Simulation summary

| crystal | symmetry | case | functional | remark | result | expt. |
|---|---|---|---|---|---|---|
| C6H8N2O2Te | P2_1/c | - | HSE06+D3(BJ) | - | electron band mass 1.37 m_e | - |
| Ti2Cu7 | Fmmm | - | LDA | - | near-Fermi-level density of states (DOS, window half-width ≈ 0.2 eV) 0.690 states/eV per atom | - |
| CaLa2SiO6 | R-3 | - | r²SCAN | - | bulk modulus B 158 GPa | - |
| Y6As2SbBi3 | C2/m | - | r²SCAN | - | distance from arsenic to the closest atom in its first coordination shell 2.939 Å; longest As bond length in the first coordination shell 2.985 Å | - |
| CuPt-ordered Ga2PAs | R3m | 0.5 GPa | r²SCAN | - | V/N 21.3 Å3/atom | - |
| V6WFe | Amm2 | +1% equibiaxial strain in (001), other strain components zero | r²SCAN | - | near-Fermi-level density of states (DOS, window half-width ≈ 0.2 eV) 1.066 states/eV per atom; strain energy per atom 3.703 meV atom⁻¹; avg. in-plane stress (+ = tension) 4.485 GPa | - |
| MnNi8Cu2 | C2/m | - | PET-OMat-S (machine-learned potential) | - | Voigt–Reuss–Hill shear modulus 78.90 GPa; Hill-averaged Young's modulus 205.0 GPa; Poisson's ratio νH in the Hill approximation 0.299; longitudinal wave velocity of the polycrystalline aggregate 5.571 km/s; transverse acoustic velocity vT in polycrystalline form 2.984 km/s; Debye characteristic temperature from elastic data 444.8 K | - |
| PbSi6CGe6 | Cm | - | PET-OMAD-S (machine-learned potential) | - | enthalpy of formation 0.18 eV per atom | - |
| ZnTiF6 (zinc hexafluorotitanate) | Fm-3m | - | r²SCAN | - | V/N 14.6 Å3/atom | - |
| Au2AsPO8 | P-4 | - | GGA-PBEsol | - | lattice parameter a 5.981 Å; length of lattice vector c 4.407 Å; crystal density 6.614 g/cm3; average nearest-neighbor distance 1.699 Å | - |
| Ga3Al2PSb4 | R3m | - | r²SCAN | - | calculated bandgap 0.00 eV | - |
| Tl2LiMnH6 | P-3m1 | at 6 GPa | GGA-PBEsol | - | net spin moment 0.20 μB/atom | - |
| La2AgAs2O | C2/m | -0.8% axial strain in the [001] direction | HSE | - | longest La bond length in the first coordination shell 2.483 Å; average lateral strain 0.258 % | - |
| Tl4MnSnF12 | R-3m | -0.5% biaxial strain in the (0001) plane | GGA-PBEsol | - | V/N 17.1 Å3/atom | - |
| Ruddlesden-Popper strontium orthotitanate | - | [110]–[001] shear strain: +1.5% | r²SCAN | doubtful | electron band mass 0.65 m_e | - |
| KZnP | P-6m2 | keeping the RbZnP lattice | optB88-vdW | - | elastic modulus C33 53.14 GPa; elastic modulus C44 14.62 GPa; Poisson's ratio νH in the Hill approximation 0.218; longitudinal wave velocity of the polycrystalline aggregate 4.928 km/s; transverse acoustic velocity vT in polycrystalline form 2.958 km/s; Debye characteristic temperature from elastic data 328.1 K | - |
| PbCd3S3Te | R3m | - | r²SCAN | - | enthalpy of formation -0.62 eV per atom | - |
| BiCrCl6 | C2 | keeping the BiCrBr6 lattice | rVV10 | - | highest spin moment of any atom 2.761 μB | - |
| Ta4CoAl3 | Cm | - | r²SCAN | - | near-Fermi-level density of states (DOS, window half-width ≈ 0.2 eV) 0.493 states/eV per atom; degree of spin polarisation around EF -7.45 %; highest spin moment of any atom 1.914 μB | - |
| VWMnGe | F-43m | - | MACE-MPA-0 (machine-learned potential) | not the ground state | minimum optical phonon frequency ω_min at the Γ point (imaginary modes negative) 134.9 1/cm | - |
| SrPbO3 | Imma | - | MACE-MPA-0 (machine-learned potential) | - | enthalpy of formation -1.88 eV per atom | SrPbO3 (Pnma): formation enthalpy = -949.4 kJ/mol, or -1.968 eV/atom (powder, 298.15 K, isoperibol solution calorimetry in 6M HCl) |
| Pb3YTe4 | Cmmm | - | PET-OMAD-S (machine-learned potential) | doubtful: it relaxed to a cell whose proportions differ from the given one's by over 8% | V/N 32.5 Å3/atom | - |
| Ni2AuBi | F-43m | - | r²SCAN | - | crystal density 13.18 g/cm3; average nearest-neighbor distance 2.777 Å; lattice parameter a 6.414 Å; ⟨dNN⟩ (Bi site, 8-fold coordination) 2.777 Å | - |
| Zr2PtPd3Si4 | P-4m2 | - | PET-OMat-S (machine-learned potential) | without LO-TO splitting | ω_max(Γ) 421 1/cm | - |
| InAl5As3P3 | P3m1 | -2.25% [11-20] uniaxial strain, lateral dimensions fixed | B3LYP | - | calculated bandgap 1.69 eV | - |
| Ag4Mg5Al | P4/mmm | - | MACE-MPA-0 (machine-learned potential) | - | elastic modulus C44 41.50 GPa; Poisson's ratio νH in the Hill approximation 0.348; longitudinal wave velocity of the polycrystalline aggregate 3.917 km/s; transverse acoustic velocity vT in polycrystalline form 1.892 km/s; Debye characteristic temperature from elastic data 238.6 K | - |
| Co5Ir2 | C2/m | - | PBEsol+DMFT | - | largest persistent d-electron local moment in the paramagnet 0.466 μB; largest instantaneous d-electron local moment 1.552 μB; effective mass enhancement 1.655 | - |
| fluorite-type nickel disilicide | - | (001) in-plane biaxial strain of +1.5% | GGA-PBEsol | - | near-Fermi-level density of states (DOS, window half-width ≈ 0.2 eV) 0.299 states/eV per atom; mean Fermi velocity ⟨vF⟩ 6.675 10⁵ m/s; strain energy per atom 2.287 meV atom⁻¹; avg. in-plane stress (+ = tension) 2.130 GPa | - |
| Sn2Pb3Si3 | Amm2 | (001) in-plane biaxial strain of +0.75% | r²SCAN | - | lattice parameter a 4.411 Å; b 9.019 Å; length of lattice vector c 12.67 Å; crystal density 6.217 g/cm3; average nearest-neighbor distance 2.689 Å; distance from lead to the closest atom in its first coordination shell 2.662 Å | - |
| NiGe2 (nickel digermanide) | C2/m | +3% [100] uniaxial strain, lateral dimensions fixed | r²SCAN | - | near-Fermi-level density of states (DOS, window half-width ≈ 0.2 eV) 0.329 states/eV per atom; strain energy per atom 7.496 meV atom⁻¹; axial stress under uniaxial loading (tensile positive) 5.331 GPa | - |
| RbErS2 | R-3m | 6 GPa | WC | - | highest spin moment of any atom 2.825 μB | - |
| NiAgGa4 | P4/mmm | -3% uniaxial strain along [001], other dimensions held | GGA-PBEsol | doubtful | strain energy per atom 5.949 meV atom⁻¹ | - |